DFT results

[PET-OMat-S (machine-learned potential)] stannite Cu2HgSnSe4 in #121, (001) biaxial strain, ε = +2%: volume = 25.8 Å³ per atom [expt.: unstrained Cu2HgSnSe4 (I-42m): volume = 24.25 Å³/atom (diffraction)]
[HSE06] tetragonal Mo8Cr in #139, (001) biaxial strain, ε = +1%: density of states within about 0.2 eV of the Fermi level = 0.451 states/eV per atom
[PET-OMat-S (machine-learned potential)] Mg4Ag2Au4InPb in P2/m: formation energy = -0.35 eV per atom
[CHGNet 0.3.0 (machine-learned potential)] trigonal PbMoF6 in #149, uniaxial strain ∥ [0001]: +3%, transverse dimensions constant: energy relative to the unstrained cell = 2.260 meV/atom, uniaxial stress, positive in tension = 1.185 GPa
[r2SCAN] rhombohedral HfTi2Cr2N5 in #160, (10-10) biaxial strain, ε = -3.6%: density of states within about 0.2 eV of the Fermi level = 0.270 states/eV per atom, spin polarisation near the Fermi level = -26.47 %, largest spin moment on one atom = 2.294 μB, energy relative to the unstrained cell = 46.92 meV/atom, mean in-plane stress, positive in tension = -22.50 GPa
[HSE06+D3] trigonal TlGaSSe in #156: volume = 26.2 Å³ per atom
[optPBE-vdW] orthorhombic MgZn4S3Se2 in #44: volume = 22.3 Å³ per atom
[r2SCAN+D3(BJ)] WZrS4 in Cmm2: density = 5.511 g/cm³, mean distance to the nearest neighbour = 2.442 Å, lattice constant a = 3.329 Å, lattice constant b = 12.42 Å, lattice constant c = 5.878 Å, mean distance from the Zr site to its 6 nearest neighbours = 2.549 Å
[HSE06+BSE] rhombohedral Mg2ZrTiO6 in #146, (11-20) biaxial strain, ε = +1%: median energy of the optical transitions = 7.780 eV
[r2SCAN] orthorhombic Ti5CrMn6 in #71, +3% uniaxial deformation along [010]: lattice constant a = 4.126 Å, lattice constant b = 6.046 Å, lattice constant c = 12.31 Å, density = 6.713 g/cm³, mean distance to the nearest neighbour = 2.504 Å, shortest distance from Ti to its first shell of neighbours = 2.501 Å
[r2SCAN-L] orthorhombic Pb3S2Te in #71 (remark: doubtful): mean electron effective mass = 0.18 electron masses
[BEEF-vdW] tetragonal IrMn in #123: density of states within about 0.4 eV of the Fermi level = 1.097 states/eV per atom, largest spin moment on one atom = 2.579 μB, magnetocrystalline anisotropy (positive for an easy axis) = 0.814 meV/atom, magnetocrystalline anisotropy per volume (positive for an easy axis) = 9.696 MJ/m³, orbital moment of the most magnetic element = 0.082 μB
[HSE06] tetragonal Co2PtCu in #99 (remark: doubtful: it includes the strain energy of another functional's geometry): formation energy = -0.08 eV per atom
[HSE06] monoclinic Cu2B2S3Se in #7, -3% uniaxial deformation along [100]: calculated smallest direct gap = 2.411 eV, median energy of the optical transitions = 6.687 eV
[HSE06+D3] monoclinic GaBiS in #12, (100) biaxial strain, ε = -0.5%: longest distance from Bi to its first shell of neighbours = 2.969 Å, strain normal to the (100) plane = 0.414 %
[MACE-MPA-0 (machine-learned potential)] rhombohedral Hf3Ti2C2N3 in #160: bulk modulus = 256 GPa